Simulation summary

With TASK, we obtain for Cd6STe5 (P3m1) a calculated direct gap E_g,dir of 1.602 eV. With HSE06 hybrid DFT, we obtain for Ba2SrZr3O9 (No. 6) (with the lattice vectors of Ba2SrTi3O9) a calculated direct gap E_g,dir of 5.208 eV. With HSE06 hybrid DFT, we obtain for beta-sodium azide a calculated direct gap E_g,dir of 5.779 eV and a hole conductivity effective mass (directional harmonic mean) of 2.081 mₑ. Calculations on SO3 (P21/c) with HSE06+D3(BJ) yield a calculated direct gap E_g,dir of 7.598 eV and a median optical transition energy E_med of 13.17 eV. Calculations on C4H5NO4Te (No. 2) with DD-RSH-CAM yield a calculated direct gap E_g,dir of 4.156 eV. Calculations on C12H10Cl2HgN2O4 (No. 2) (0.5 GPa) with HSE06+D3(BJ) yield a calculated direct gap E_g,dir of 3.330 eV. With DFT-LDA, we obtain for CH3Cl3Sn (No. 62) (6 GPa) a calculated direct gap E_g,dir of 3.257 eV. Calculations on Zn2Mg2SSe3 (No. 156) with r2SCAN meta-GGA yield a calculated direct gap E_g,dir of 2.385 eV. Calculations on C6H28N6S6Ge2 (No. 2) with DD-r2SCANH yield a calculated direct gap E_g,dir of 5.031 eV. Calculations on Sr2Ge3O8 (No. 12) with evGW0@r2SCAN yield a calculated direct gap E_g,dir of 5.656 eV. Calculations on Tl3SbF6 (R3) with HSE06 hybrid DFT yield a calculated direct gap E_g,dir of 4.771 eV and a hole conductivity effective mass (directional harmonic mean) of 1.555 mₑ. With HSE06 hybrid DFT, we obtain for AgBiTe2 (I-42d) a calculated direct gap E_g,dir of 1.377 eV. Experiment gives AgBiTe2 (rocksalt (B1), Fm-3m) a band gap of 0.3 eV. With HSE06 hybrid DFT, we obtain for BiNbO4 (bismuth niobate) (No. 36) (biaxial ε_∥ = +1.5%, (001) plane) a calculated direct gap E_g,dir of 3.981 eV, an E(ε) − E(0) of 4.463 meV atom⁻¹ and a mean biaxial stress (tension positive) of 3.811 GPa. Experiment gives BiNbO4 (P-1) an optical gap of 3.36 eV (at an unstated temperature, by diffuse reflectance, on a polycrystal). With GW (G0W0@PBEsol), we obtain for ZnSiP2 (zinc silicon phosphide) (No. 39) (with the lattice vectors of ZnGeP2) a calculated direct gap E_g,dir of 0.954 eV. Experimentally, unstrained ZnSiP2 (chalcopyrite, I-42d) has a smallest direct gap of 2.96 eV (298 K, at Gamma). Calculations on CdZn4Se3Te2 (No. 8) (biaxial ε_∥ = +1.6%, (001) plane) with B3PW91 yield a calculated direct gap E_g,dir of 1.888 eV. Calculations on Ag3Zn2F7 (No. 139) with optB88-vdW yield a calculated direct gap E_g,dir of 1.563 eV.